Q: What does DFT-PBEsol give for orthorhombic Ga3Sc2Sb5 (Imm2)?
A: The theoretical min. direct gap is 0.679 eV.

Q: What does DFT-PBE give for tetragonal La2PN (P4/mmm)?
A: The lowest ω_opt(Γ) (< 0 if imaginary) is -223.8 cm^-1.

Q: What does PBEsol+D3(BJ) give for trigonal In3P2As (P3m1)?
A: The ΔE_f is -0.15 eV atom⁻¹.

Q: What does DFT-PBE give for monoclinic SnSi5C6 (Cm) (biaxially strained by -3% in the (001) plane)?
A: The volume per atom is 10.8 Å³ per atom.

Q: What does AM05 give for NaHg3 (Pm-3m)?
A: The DOS near E_F (about ±0.2 eV) is 0.287 states/eV per atom, the Poisson's ratio ν_H in the Hill approximation is 0.361, the speed of sound (longitudinal, polycrystalline) is 2.817 km/s, the transverse elastic wave velocity in the polycrystal is 1.312 km/s and the θ_D^el is 161.8 K.

Q: What does WC give for monoclinic Co2PtNiSi4 (Pm) (biaxially strained by -1.5% in the (001) plane)?
A: The theoretical E_gap is 0.00 eV.

Task: estimate the DFT-PBE result for rhombohedral CoNi2TeO6 (R3) (biaxially strained by +3% in the (0001) plane).
Answer: largest local magnetic moment (spin contribution) 2.508 Bohr magnetons, energy relative to the unstrained structure 15.68 meV atom⁻¹ and average in-plane normal stress (+ tensile, − compressive) 7.918 GPa

Q: What does DFT-PBE give for FePt2Ni (P4/mmm)?
A: The magnetization M is 1.07 μ_B/atom.

Q: What does DFT (LDA) give for CsAlSiO4 (P1)?
A: The volume per atom is 15.3 Å³ per atom.
In experiments on CsAlSiO4 (Pna21), the volume is 16.22 Å³/atom (diffraction).

Q: What does DFT-PBEsol give for monoclinic HfTa4C5 (C2/m)?
A: The volume per atom is 11.2 Å³ per atom.

Q: What does DFT-r2SCAN give for a 2D sheet of Ge2PBr (ε_biax = +1% in plane)?
A: The valence band maximum below the vacuum level is 5.66 eV.

Q: What does DFT-PBEsol give for cubic Mn3Si (Pm-3m) (with the lattice vectors of Ni3Si)?
A: The DOS near E_F (about ±0.2 eV) is 0.998 states/eV per atom, the spin polarization around the Fermi energy is 54.05 %, the polycrystalline shear modulus in the Voigt-Reuss-Hill approximation is 91.86 GPa, the aggregate Young's modulus Y (VRH) is 250.9 GPa, the elastic stiffness coefficient c11 is 348.3 GPa and the elastic stiffness coefficient c12 is 292.3 GPa.

Task: estimate the PET-MAD-S 1.6 (machine-learned potential) result for tetragonal ordered Hf0.75Zr0.25O2 (I-42m) (uniaxial [001] strain of -1%).
Answer: volume per atom 11.1 Å³ per atom

Q: What does PET-OMat-S (machine-learned potential) give for CuAu-ordered GaP0.5As0.5?
A: The polycrystalline shear modulus in the Voigt-Reuss-Hill approximation is 42.43 GPa, the aggregate Young's modulus Y (VRH) is 104.7 GPa, the elastic stiffness coefficient c11 is 129.5 GPa, the elastic stiffness coefficient c12 is 21.05 GPa, the elastic stiffness coefficient c13 is 45.54 GPa and the elastic stiffness coefficient c33 is 106.6 GPa.

Task: estimate the PBE+D3(BJ) result for TaReSe4 (P-6m2) (at 1.5 GPa).
Answer: DOS near E_F (about ±0.2 eV) 0.784 states/eV per atom

Q: What does HSEsol give for monoclinic RuO4 (C2/c) (+1.5% equibiaxial strain in (100), other strain components zero)?
A: The theoretical E_gap is 3.53 eV.